Calculations on a (01-12)-oriented AgRuO₃ surface in R-3 (top layer O, then Ru) with r2SCAN yield a filled surface states above valence top of 0.26 eV and a tensile surface stress averaged over directions of 0.0 N/m.

Calculations on SnSeS in C2/m with r²SCAN+rVV10 yield a layer ionisation energy of 6.49 eV, a layer electron affinity of 5.20 eV, a layer thickness between outermost nuclei of 3.20 Å, a layer strain when freed of -0.2 %, a layer spacing in the crystal of 6.20 Å and a shortest contact between layers of 3.77 Å.

With r²SCAN+U, we obtain for the (001) surface of BaMnP2O7 in P-1 (ending in BaO over PO2) a surface energy of 0.69 J/m².

With r²SCAN+rVV10 with HSE06 band edges, we obtain for chlorine incorporated on the sulfur sublattice (Cl(S)) in PtP₂S₆ in C2 (4c site (0.24, -0.0, 0.76)) a unpaired electrons (charge +1) of 0.00, a unpaired electrons (charge 0) of 1 and a unpaired electrons (charge -1) of 0.00.

Calculations on a (1-10)-oriented Na₂ZrGe₂O₇ surface in P-1 (top layer O, then O) with r2SCAN yield a surface energy of 0.73 J/m².

Calculations on chlorine incorporated on the oxygen sublattice (Cl(O)) in SrTiO₃ in R-3c with r²SCAN with HSE06 band edges (remark: By its imaginary polar vibration the perfect crystal would distort at 0 K, and these numbers are for the undistorted form) yield a transition level above valence band (+1/0) of 3.40 eV and a transition level below conduction band (+1/0) of 0.00 eV.

Calculations on a (001)-oriented Ga₄GeSb₂Te surface in I-42m (top layer a half layer of Ga, then GeTe and, on the other side, top layer a half layer of Ga, then 2 Sb) with r²SCAN+rVV10 yield a mean surface energy of 0.89 J/m², an empty surface states below conduction bottom of 0.25 eV and a mean tensile surface stress averaged over directions of 0.3 N/m.

Calculations on TaS3 in C2/m with r²SCAN+rVV10 yield a volume of 19.6 Å³ per atom. As measured, it has a volume of 19.46 Å³/atom (293 K, diffraction).

Calculations on a (110)-oriented PbSe₂ surface in Pa-3 (top layer Se, then Pb (out of Pb₂Se₂) and Se, from the bulk band edges) with r²SCAN+rVV10 yield an ionization potential of 4.40 eV.

Calculations on the complex formed by an indium vacancy and beryllium incorporated on the indium sublattice (V(In)–Be(In)) in InP with HSE06 (remark: Be_In–v_In can rearrange into a lower defect; v_In can rearrange into a lower defect) yield a binding energy (positive if they attract) (Be_In(-1) + v_In(-2) → Be_In–v_In(-3)) of -0.31 eV.

With HSE06, we obtain for a (001)-oriented Na₄FeO₄ surface in P-1 (top layer Na, then O, from the bulk band edges) an ionization potential of 4.64 eV.

With r2SCAN, we obtain for a (103)-oriented La₄Sn₂O surface in I4/mmm (top layer La, then La and Sn) a work function of 2.40 eV.

Calculations on chlorine incorporated on the sulfur sublattice (Cl(S)) in Mg₂SeS in R-3m (at the defect's most favorable μ limit) with r²SCAN with HSE06 band edges yield a formation energy with Fermi level at valence band top (charge +1) of -1.83 eV and a formation energy with Fermi level at valence band top (charge 0) of 1.04 eV.

Calculations on Cd on B's site in h-BN in P63/mmc with DD-RSH-CAM yield a zero phonon line (electron capture at charge 0) of 3.59 eV, a relaxation energy (electron capture at charge 0) of 0.65 eV, a mean phonon energy (electron capture at charge 0) of 135 meV, a classical barrier to nonradiative capture (electron capture at charge 0) of 3.32 eV, an emission peak if radiative (electron capture at charge 0) of 2.94 eV and an emission width at 300 K (electron capture at charge 0) of 0.70 eV.

Calculations on a (10-1)-oriented BaSiO₃ surface in C2/c (top layer O, then Ba, from the bulk band edges) with HSE06 yield an electron affinity of 1.13 eV.

Calculations on Mg on Zn's site next to N on O's site in InGaZnO4 in P2/m (an ordered alloy) with r2SCAN yield a metastable transition level above valence band (+3/+2) of -0.12 eV.

With DD-RSH-CAM, we obtain for an oxygen vacancy (V(O)) in tetragonal LaOF a transition level above valence band (+2/+1) of 4.75 eV, a transition level below conduction band (+2/+1) of 3.31 eV, a transition level above valence band (+1/0) of 5.80 eV, a transition level below conduction band (+1/0) of 2.26 eV, a transition level above valence band (0/-1) of 6.83 eV and a transition level below conduction band (0/-1) of 1.23 eV.

With r2SCAN, we obtain for a (10-1)-oriented BiSc₃S₆ surface in P2₁/m (top layer S, then Sc) a filled surface states above valence top of 0.14 eV and a tensile surface stress averaged over directions of 0.7 N/m.

Calculations on manganese incorporated on the gallium sublattice (Mn(Ga)) in GaAs with r²SCAN with HSE06 band edges yield a unpaired electrons (charge 0) of 4 and a unpaired electrons (charge -1) of 5.

With HSE06, we obtain for the complex formed by sodium incorporated on the zinc sublattice and nitrogen incorporated on the oxygen sublattice (Na(Zn)–N(O)) in ZnO (remark: N_O–Na_Zn(+4) may not be converged) a metastable transition level above valence band (+4/+3) of 0.72 eV and a metastable transition level below conduction band (+4/+3) of 1.81 eV.

Calculations on a (101)-oriented Al₂SbAs surface in I-42d (top layer a half layer of Al, then As, from the bulk band edges) with HSE06 yield an electron affinity of 3.42 eV.

With r2SCAN, we obtain for a (0001)-oriented LaMgPd surface in P-62m (top layer Mg₃Pd₂, then La₃Pd and, on the other side, top layer La₃Pd, then Mg₃Pd₂) a mean surface energy of 1.03 J/m² and a mean tensile surface stress averaged over directions of 1.1 N/m.

Calculations on interstitial nickel (Niᵢ) in alpha-Al₂O₃ in R-3c with r²SCAN with HSE06 band edges yield a transition level above valence band (+1/0) of 5.82 eV, a transition level below conduction band (+1/0) of 2.27 eV, a transition level above valence band (0/-2) of 7.44 eV and a transition level below conduction band (0/-2) of 0.65 eV.

Calculations on C₁₈H₁₈Br₂N₂ in P2₁/c with r²SCAN+rVV10 yield a nearest neighbours (C–H) of 1.08 Å, a nearest neighbours (C–N) of 1.27 Å, a nearest neighbours (C–C) of 1.38 Å and a nearest neighbours (C–Br) of 1.90 Å.